DFT results

B3LYP run on monoclinic hafnium oxide finished: theoretical band gap = 6.0 eV [lab value: band gap = 5.7 eV (monoclinic)]
G₀W₀@r²SCAN run on orthorhombic Ba1 Hg1 S2 (Pmc21), at the r2SCAN+rVV10 geometry finished: theoretical band gap = 2.2 eV
revPBE+D3 run on CeRu4P12 (Im-3) finished: lattice constant a = 7.949 Å [lab value: a = 8.038 Å (filled skutterudite)]
PBEsol run on spinel Yb2CdS4 finished: spin moment of Yb = 0.45 μB
optB86b-vdW run on huntite-type YAB finished: bulk modulus = 194 GPa
optB88-vdW run on bcc barium finished: isotropic shear modulus = 6.02 GPa, isotropic Young's modulus = 15.0 GPa, isotropic Poisson's ratio = 0.247, elastic constant C11 = 13.1 GPa, elastic constant C12 = 8.3 GPa, elastic constant C13 = 8.3 GPa [lab value: shear modulus = 4.9 GPa (bcc), Young's modulus = 12.8 GPa (A2, 298 K), Poisson's ratio = 0.28 (A2, 298 K), C11 = 12.6 GPa (single crystal), C12 = 8 GPa (single crystal)]
MS2 run on D022 VPt3 (I4/mmm) finished: formation energy = -0.5 eV per atom [lab value: formation enthalpy = -110 kJ/mol (direct synthesis calorimetry at 1473 K)]
MACE-MPA-0 (a learned potential that was trained on PBE), at its own relaxed structure and not DFT's run on B11 ZrAg finished: formation energy = -0.1 eV per atom
G₀W₀@r²SCAN, plus r²SCAN's shift by spin-orbit coupling run on zinc blende ZnTe, at the r2SCAN+rVV10 geometry finished: theoretical band gap = 2.4 eV [lab value: band gap = 2.26 eV (bulk)]
vdW-DF-cx run on tetragonal palladium sulfide finished: theoretical band gap = 0.0 eV [lab value: band gap = 1.6 eV (approximate, n-type)]
BEEF-vdW run on monoclinic Pt3 Ta1 (P21/m) finished: formation energy = -0.7 eV per atom
BLYP run on B2 YIr finished: formation energy = -1.0 eV per atom [lab value: formation enthalpy = -132 kJ/mol, or -0.683 eV/atom (powder, direct synthesis calorimetry at 1473 K)]
revPBE+D3 run on PtHg (P4/mmm) finished: formation energy = 0.0 eV per atom
revTPSS run on α-germanium monosulfide finished: formation energy = -0.3 eV per atom [lab value: formation enthalpy = -69 kJ/mol (orthorhombic)]
rev-vdW-DF2 run on trigonal Ag2 Rb1 S4 Sb1 (P3221) finished: lattice constant a = 6.641 Å, lattice constant c = 16.706 Å [lab value: a = 6.63, c = 16.7 Å (diffraction)]
optB86b-vdW run on monoclinic GeP (C2/m) finished: formation energy = 0.0 eV per atom [lab value: formation enthalpy = -21 kJ/mol, or -0.109 eV/atom (298.15 K)]